DFT results

compound & space group & case & functional & remark & result & measured \\
\hline
Zn6GaAl3O12 & Cm & +2% biaxial strain in the (001) plane, other dimensions held & r2SCAN & - & electron effective mass m* 0.27 m_0 & - \\
CsO3Cl & Pnma, #62 & - & PBE0@PBE & - & calculated band gap 8.0 eV & - \\
Ta4WMo3N8 & C2/m, #12 & - & PBEsol & - & cell volume per atom 10 Å3/atom & - \\
Sc3AlO6 & R3, #146 & - & RPBE & doubtful & harmonic mean of the directional hole effective masses 1.450 m_0 & - \\
RhCo & P3m1, #156 & - & PBE & not the ground state & enthalpy of formation 0.1 eV/atom & - \\
Y2AsPSe8 & I-4m2 & - & SevenNet-l3i5 (machine-learned potential) & - & B_0 35 GPa & - \\
MgGeO3 & C2/m & - & GLLB-SC & - & calculated minimum direct energy gap 5.353 eV & MgGeO3 (Pbca): optical gap = 5.68 eV (polycrystal, 295 K, diffuse reflectance) \\
TiTa2Si6 & C222, #21 & -3% uniaxial strain along [010] & r2SCAN & - & DOS within ~0.2 eV of E_F 0.216 states/eV per atom; E_strain 15.97 meV/atom; uniaxial stress (+ tensile, − compressive) -12.33 GPa & - \\
Pb2SSe & P4/nmm & started as Pmn21 & WC & doubtful: it includes the strain energy of another functional's geometry & ΔE relative to P4/nmm -1.46 meV/atom & - \\
ZrMoCS & P-6m2 & P-6m2 order with 100% unlike pairs & PET-MAD-S 1.6 (machine-learned potential) & - & cell volume per atom 14 Å3/atom & - \\
ordered Ru2Ge0.5Si0.5 & P-6m2, #187 & - & r2SCAN & - & magnetic moment per atom 0.4 μB/atom & - \\
Ti2SiO6 & C2, #5 & -3% uniaxial strain along [001], other dimensions held & PBEsol & - & mean nearest-neighbor separation 1.712 Å; shortest center-to-vertex distance in the Ti coordination polyhedron 1.801 Å; largest Ti–ligand distance in the first coordination shell 1.816 Å & - \\
tantalum pentoxide & Cmmm, #65 & +1% uniaxial strain along [010] & PBE & - & E_strain 1.028 meV/atom; uniaxial stress (+ tensile, − compressive) 2.485 GPa & - \\
Ge2Ga2O5 & P-3m1, #164 & - & rev-vdW-DF2 & - & electron effective mass m* 0.97 m_0 & - \\
h-BN & P63/mmc & - & LDA & doubtful & harmonic mean of the directional hole effective masses 0.916 m_0 & - \\
BAlNAs & Pmc21 & - & MACE-MPA-0 (machine-learned potential) & - & B_0 94 GPa & - \\
PdTe2 & P-3m1 & -2% biaxial strain in the (0001) plane & MACE-MPA-0 (machine-learned potential) & - & E_strain 6.341 meV/atom; mean in-plane stress (negative in compression) -1.997 GPa & - \\
zinc-blende aluminum antimonide & - & - & LDA & - & cell volume per atom 28 Å3/atom & volume = 28.86 Å³/atom (diffraction) \\
NaLiTa2O6 & R3, #146 & - & HSE06@PBE & - & calculated minimum direct energy gap 5.236 eV & - \\
TiReS4 & P-6m2 & at 1.5 GPa & rev-vdW-DF2 & - & calculated band gap 0.0 eV & - \\
MgMnO3 ilmenite & - & - & PBE & not the ground state & calculated density 4.261 g cm⁻³; mean nearest-neighbor separation 1.929 Å; cell length a 4.982 Å; cell length c 13.84 Å; average distance from the Mn site to its 6 nearest neighbors 1.917 Å & a = 4.945, c = 13.73 Å (trigonal) \\
BiAlPAs & Pmm2, #25 & at 0.5 GPa & SevenNet-l3i5 (machine-learned potential) & - & cell volume per atom 28 Å3/atom & - \\
Cs2HfCl6 & Fm-3m & - & PBE & without LO-TO splitting & highest optical phonon frequency at Γ 315 cm⁻¹ & - \\
Li2FeCoO4 & C2/m, #12 & - & r2SCAN & - & electron effective mass m* 1.51 m_0 & - \\